{"formula": "ZnCdMg2O4", "sg": "Pm", "xc": "DFT (PBEsol)", "electron effective mass [m₀]": 0.24}
{"formula": "sodium niobate", "sg": "P4mm", "xc": "WC", "calculated minimum direct energy gap [eV]": 2.567, "experiment": "NaNbO3 (Pbcm): smallest direct gap = 4.45 eV (295 K, spectroscopic ellipsometry)"}
{"formula": "As4S4TeSe", "sg": "Imm2", "case": "uniaxial strain ε = +3% along [100]", "xc": "r2SCAN+D3(BJ)", "largest As–ligand distance in the first coordination shell [Å]": 2.508, "average lateral strain [%]": 0.128}
{"formula": "SnPbCs2Br6", "sg": "Fm-3m", "xc": "DFT (PBEsol)", "calculated minimum direct energy gap [eV]": 0.750}
{"formula": "ZrHfSi2O8", "sg": "I-4m2", "case": "uniaxial strain ε = -2.4% along [100]", "xc": "DFT (PBEsol)", "remark": "doubtful", "electron effective mass [m₀]": 1.72}
{"formula": "VNbO4", "sg": "Cmmm", "xc": "DFT (PBE)", "DOS within ~0.2 eV of EF [states/eV per atom]": 0.560, "spin polarization P close to the Fermi level [%]": 82.70, "largest local magnetic moment (spin contribution) [μB]": 1.502}
{"formula": "Pb3Ba", "sg": "Pm-3m", "xc": "DFT (PBEsol)", "remark": "without LO-TO splitting", "highest phonon wavenumber at q = 0 (without LO–TO splitting) [cm-1]": 114}
{"formula": "Ge3C", "sg": "P3m1", "case": "uniaxial strain ε = -1.6% along [11-20]", "xc": "DFT-LDA", "DOS within ~0.2 eV of EF [states/eV per atom]": 0.146}
{"formula": "RuHfSr2O6", "sg": "I4/m", "xc": "DFT (PBE)", "atomic volume [A^3/atom]": 13}
{"formula": "ordered Si0.5Sn0.5", "sg": "I-4m2", "case": "under 2 GPa", "xc": "AM05", "DOS within ~0.2 eV of EF [states/eV per atom]": 0.398, "mean Fermi speed [10⁵ m/s]": 12.58}
{"formula": "GaAsP2", "case": "sheet, +1.5% uniaxial strain along a shortest lattice vector", "xc": "DFT (PBE)", "remark": "doubtful", "ionization potential [eV]": 5.7}
{"formula": "K4SnS4", "sg": "P-43m", "xc": "DFT (PBE)", "bulk modulus B [GPa]": 16}
{"formula": "BiSnSbSe4", "case": "two-dimensional (2D) nanosheet", "xc": "DFT (PBE)", "remark": "doubtful", "ionization potential [eV]": 5.5}
{"formula": "NiMoRuSi6", "sg": "I4mm", "case": "under 4.5 GPa", "xc": "DFT (PBEsol)", "DOS within ~0.2 eV of EF [states/eV per atom]": 0.340}
{"formula": "MoCrN2", "sg": "P-3m1", "case": "ordered P-3m1 structure with 62% unlike-atom pairs", "xc": "DFT (r2SCAN)", "remark": "doubtful", "magnetic moment per atom [μ_B/atom]": 0.1}
{"formula": "platinum monobismuthide", "sg": "Pm-3m", "xc": "MACE-MPA-0 (machine-learned potential)", "atomic volume [A^3/atom]": 22, "experiment": "PtBi (P63/mmc): volume = 22.13 Å³/atom (diffraction)"}
{"formula": "Co3IrSi8", "sg": "Cmmm", "xc": "SevenNet-0 (machine-learned potential)", "arithmetic mean of the Voigt and Reuss shear moduli [GPa]": 14.94, "isotropic Young's modulus in the Voigt–Reuss–Hill (VRH) scheme [GPa]": 43.47}
{"formula": "wurtzite zinc sulfide", "sg": "P6_3mc", "xc": "DFT (PBE)", "minimum optical phonon frequency ω_min at the Γ point (imaginary modes negative) [cm-1]": 66.06, "ε∞ (isotropic average)": 5.845, "experiment": "ZnS (phase not stated): electronic permittivity = 5.13"}
{"formula": "AgSbTi2O6", "sg": "R3", "case": "-2.25% biaxial strain in the (0001) plane", "xc": "LDA+U", "remark": "doubtful: it relaxed to a cell whose proportions differ from the given one's by over 8%", "direction-averaged hole mass mh (harmonic mean) [m₀]": 1.577, "energy difference ΔE with respect to the unstrained lattice [meV atom⁻¹]": 8.467, "mean in-plane normal stress in the tension-positive convention [GPa]": -4.942}
{"formula": "V2WHfO8", "sg": "Cmmm", "case": "spin-polarized, FM", "xc": "DFT (PBE)", "unit cell dimension a [Å]": 6.624, "lattice parameter b [Å]": 6.696, "unit cell dimension c [Å]": 6.086, "crystal density [g/cm^3]": 7.287, "average nearest-neighbor distance [Å]": 1.975}
{"formula": "In3P2As", "sg": "P3m1", "case": "biaxially strained by +1.5% in the (0001) plane, cell otherwise fixed", "xc": "DFT-LDA", "remark": "doubtful: the gap is so narrow that the bands may be crossed or inverted", "calculated minimum direct energy gap [eV]": 0.051}
{"formula": "magnesium chloride", "sg": "Pnnm", "xc": "hybrid DFT (HSE06)", "calculated minimum direct energy gap [eV]": 5.942, "experiment": "MgCl2 (R-3m): band gap = 9.2 eV"}
{"formula": "BiKO2", "sg": "R-3m", "case": "under 10 GPa", "xc": "DFT (PBE)", "atomic volume [A^3/atom]": 16, "experiment": "BiKO2 (C2/c) at ambient pressure: volume = 18.92 Å³/atom (diffraction)"}
{"formula": "silver chromium disulfide", "sg": "R3m", "case": "uniaxial strain ε = +1% along [0001]", "xc": "DFT (PBE)", "calculated band gap [eV]": 0.8}